Simulation summary

Within PET-OMat-S (machine-learned potential), In5GaAl2P6Sb2 (Fmm2) is found to have a polycrystalline longitudinal sound velocity of 4.689 km/s, an aggregate shear-wave velocity V$_S$ of 2.591 km/s and an elastic-constant Debye temperature T$_D$ of 288.9 K.
Within HSE03, a nanosheet of Sn$_3$Se$_2$S$_2$O$_2$ is found to have an E$_{vac}$ − E$_{VBM}$ of 6.74 eV.
Within PET-OMAD-S (machine-learned potential), ordered Sc$_{0.8}$Al$_{0.2}$N (C2/m, no. 12) is found to have a bulk elastic modulus of 209 GPa.
Ag substituting for Sn in Cd2SnS2Se (I4mm) (1 in 5) was studied in PET-OMAD-S (machine-learned potential), where its energy of substitution equals 0.55 eV.
pyrophanite (MnTiO3) (R-3) was studied in GGA-PBEsol, where its unit-cell parameter a equals 5.077 Å and its lattice parameter c equals 14.09 Å. Experiment gives it a = 5.155, c = 14.18 Å (pyrophanite, ilmenite type, 298 K, X-ray diffraction).
Within r²SCAN, the PdNiGeSi(0 1 0) surface (Pmc2$_1$, no. 26) (5.9 Å film) is found to have a surface energy σ of 1.68 J/m2.
Within GGA-PBEsol, luzonite-type In$_{0.25}$Ga$_{0.75}$P is found to have a conduction-band effective mass of 0.12 m_0.
Within r2SCAN+rVV10, boron substituting for carbon (BC) (site 2 of 3) in SiGe$_5$C$_6$ (P31m, no. 157) (1 in 18) (remark: doubtful: it includes the strain energy of another functional's geometry) is found to have an energy of substitution of 1.11 eV.
WReO$_6$ (P4/mmm, no. 123) was studied in GGA-PBE (remark: doubtful), where its mean density of states in a window of roughly ±0.4 eV centred on E$_F$ equals 0.174 states/eV per atom.
Within BLYP, the GeSc$_2$SeTe$_3$(1 0 0) surface (Imm2, no. 44) (8.7 Å film) (remark: doubtful: it includes the strain energy of another functional's geometry) is found to have a surface energy σ of 0.03 J/m2.
Within GGA-PBE, Sb substituting for W in VWN2 (Pmm2) (1 in 8) is found to have a mean density of states in a window of roughly ±0.4 eV centred on E$_F$ of 0.426 states/eV per atom.
A neutral Au vacancy in AuAsO4 (C2/c) (36-atom cell) was studied in vdW-DF, where its calculated largest energy gap near the Fermi level equals 0.940 eV and its calculated E$_{gap}$ (HOMO-LUMO) equals 0.000 eV.
the tetragonal silver gallium sulfide(1 1 0) surface (8.2 Å film) was studied in PBE0@PBE, where its E$_{vac}$ − E$_{VBM}$ equals 7.22 eV.
Within GGA-PBEsol, the Fe$_3$Co$_2$(0 0 1) surface (I4/mmm, no. 139) (21.1 Å film) is found to have an average nearest-neighbor distance ⟨d$_{NN}$⟩ of 2.413 Å, a separation of the film's two opposite outermost atomic planes of 19.56 Å and a minimum nearest-neighbour distance of 2.386 Å.
Within GGA-PBE, Fe$_2$Co$_2$PdPtMn$_2$ (R3m, no. 160) is found to have a mean density of states in a window of roughly ±0.4 eV centred on E$_F$ of 0.932 states/eV per atom, a degree of spin polarisation around E$_F$ of -29.72 % and a maximum local spin moment of 3.406 μB.
the gallium bismuthide(0 0 1) surface (P4/nmm, no. 129) (9.4 Å film) was studied in LDA (remark: doubtful), where its mean density of states in a window of roughly ±0.2 eV centred on E$_F$ equals 0.298 states/eV per atom.
GaAl$_5$Sb$_5$As (Pm, no. 6) was studied in GGA-PBEsol, where its conduction-band effective mass equals 0.07 m_0.
potassium tetrachloroaurate (P2$_1$/c, no. 14) was studied in LAK (remark: doubtful: it includes the strain energy of another functional's geometry), where its enthalpy of formation equals -1.18 eV/atom. When it is measured, the formation enthalpy is -609 kJ/mol (isoperibol solution calorimetry).
the PtCu$_3$(1 1 1) surface (Pm$\bar{3}$m, no. 221) (10.8 Å film) was studied in GGA-PBEsol (remark: doubtful), where its mean density of states in a window of roughly ±0.2 eV centred on E$_F$ equals 0.429 states/eV per atom.
Within GGA-PBEsol, Pt$_3$Fe (P4/mmm, no. 123) is found to have a mean density of states in a window of roughly ±0.4 eV centred on E$_F$ of 0.978 states/eV per atom and a maximum local spin moment of 3.299 μB. Measurements on Pt3Fe (Pm-3m) find an ordered moment of 3.3 μB (for Fe, neutron diffraction).
Within GGA-PBE, the ordered CoGe$_{0.5}$Si$_{0.5}$(0 0 1) surface (P2$_1$, no. 4) (4.6 Å film) is found to have a WF of 4.58 eV.
Within optB86b-vdW, a sheet of HfTaS2Te2 (P2/m) (2 layers) is found to have a mean density of states in a window of roughly ±0.2 eV centred on E$_F$ of 0.510 states/eV per atom.
Within revTPSS, the Al$_4$P$_2$AsSb(11$\bar{2}$0) surface (R3m, no. 160) (4.1 Å film) (remark: doubtful: it includes the strain energy of another functional's geometry) is found to have a surface energy σ of 0.57 J/m2.
Within PBE+D3, the LiBaGaP$_2$(1 0 0) surface (I$\bar{4}$m2, no. 119) (4.0 Å film) is found to have an E$_{vac}$ − E$_{VBM}$ of 3.65 eV.
Within GGA-PBE, the NbWCN(11$\bar{2}$0) surface (P3m1, no. 156) (8.8 Å film) is found to have an average nearest-neighbor distance ⟨d$_{NN}$⟩ of 2.129 Å, a separation of the film's two opposite outermost atomic planes of 7.294 Å and a minimum nearest-neighbour distance of 2.024 Å.
Arsenic substituting for selenium (AsSe) in iron selenide (P6$_3$/mmc, no. 194) (12.5% As) was studied in GGA-PBEsol, where its mean density of states in a window of roughly ±0.4 eV centred on E$_F$ equals 1.041 states/eV per atom, its degree of spin polarisation around E$_F$ equals -27.95 %, its total spin magnetic moment of the cell equals 12.22 μB and its maximum local spin moment equals 1.628 μB.
Within GGA-PBEsol, neutral gallium on the aluminum site (GaAl) in YGaAl$_2$N$_4$ (P$\bar{4}$2m, no. 111) (32-atom cell, from the pure elements) is found to have an E$_{form}$ of 1.63 eV.
A nanosheet of Mo$_3$S$_4$Se$_2$ was studied in GFN1-xTB (tight binding), where its calculated largest energy gap near the Fermi level equals 1.279 eV and its calculated E$_{gap}$ (HOMO-LUMO) equals 1.279 eV.
Within PBE0@PBE, the (110) surface of ZnCdTe2 (I-42d) (8.9 Å film) is found to have a calculated minimum direct energy gap of 3.077 eV.
the D011 nickel trialuminide(0 1 0) surface (3.7 Å film) was studied in GGA-PBEsol, where its mean density of states in a window of roughly ±0.2 eV centred on E$_F$ equals 0.834 states/eV per atom.
A neutral vacancy on the molybdenum sublattice (VMo) in Ti$_2$Mo$_2$CN (I$\bar{4}$m2, no. 119) (30-atom cell) was studied in GGA-PBEsol, where its mean outward relaxation of the nearest neighbours around the defect equals -0.004 Å and its largest displacement of a host atom equals 0.084 Å.
TaNbO$_5$ (P2$_1$/m, no. 11) was studied in HSE06@PBE, where its calculated largest energy gap near the Fermi level equals 3.748 eV and its calculated E$_{gap}$ (HOMO-LUMO) equals 3.748 eV.